Calculated properties

Crystal, Space group, System, observed, Theory, Remark, Magnetic moment [μB/atom]
VZrSe₄, P2/m, -, -, rVV10, -, 0.19
SnFe₅, P-3m1, "(10-10)-oriented surface, 10.6-Å-thick slab", -, DFT (PBEsol), -, 1.97
FeYF₆, Fm-3m, -, -, HISS, -, 0.62
Ti₂CrTe₄, C2/m, "(110)-oriented surface, 3.6-Å-thick slab", -, HISS, -, 0.86
CrNbCN, R3m, "(11-20) surface, 9.2 Å film", -, HSE12s, -, 0.50
Al₃CuNiCo, P4mm, "(110)-oriented surface, 8.1-Å-thick slab", -, DFT-LDA, -, 0.00
ordered MoBr₃.₅Cl₀.₅, Cm, -, -, rVV10, -, 0.20
Cu₄Ni₃Co, R3m, -, -, DFT (PBEsol), -, 0.31
Co₄MoNb, P-3m1, "(10-10)-oriented surface, 4.0-Å-thick slab", -, DFT (PBEsol), doubtful, 0.38
Ir₃FeRu, -, "(001) film, about 10 Å thick, orientation given in the ordered crystal's axes, with palladium in place of the outermost iridium", -, DFT (PBEsol), -, 0.35
Cr2Ag2SbS6, C2/m, "(010) surface, 10.7 Å film", -, HSE06 hybrid DFT, -, 0.45
RhSr₂BaO₅, Immm, -, -, r2SCAN-L, -, 0.03
In₆Pt₂PrLaMg₂, Pmm2, -, -, DFT (PBEsol), -, 0.20
Cu₈Co, I4/mmm, "(001)-oriented surface, 3.6-Å-thick slab", -, HSE12s, -, 0.24
Ga₂Mn₂Si, -, "(0001) film, about 10 Å thick, orientation given in the ordered crystal's axes, with lead in place of the outermost gallium", -, DFT (PBEsol), -, 0.61
GdS2, P21/c, "(001) surface, 7.8 Å film", -, HSE06 hybrid DFT, -, 2.33
Ni₃Fe₇, -, "(100) film, ~13 Å thick ({110} of the parent cubic lattice), outermost Fe replaced by Ru", -, BLYP, -, 1.63
NiKCs₂F₆, Fm-3m, -, -, r2SCAN meta-GGA, "doubtful: the run may have ended in a false, metastable or unconverged electronic or spin state", 0.30
Fe₂CsSb₂, I4/mmm, -, -, WC, "doubtful: the cells may differ in a second way, such as a distortion that only some of them made, so their differences needn't come from the stated change", 0.77
Co₂CdF₆, P-31m, "(10-10)-oriented surface, 13.4-Å-thick slab", -, HSE06 hybrid DFT, -, 0.67
Co4Pt3Ni, Immm, "(010) surface, 3.7 Å film", -, HISS, -, 1.39
NpSe3, P21/m, "sheet, 1 layer", -, rVV10, -, 0.75
Mn3SnC, Cmcm, -, "Mn3SnC (cubic antiperovskite, Pm-3m): saturation moment per atom 0.234 μB (powder, 5 K, SQUID magnetization)", r2SCAN meta-GGA, -, 1.77
SmOBr, P4/nmm, "(100) surface, 3.9 Å film", -, DFT (PBEsol), -, 1.67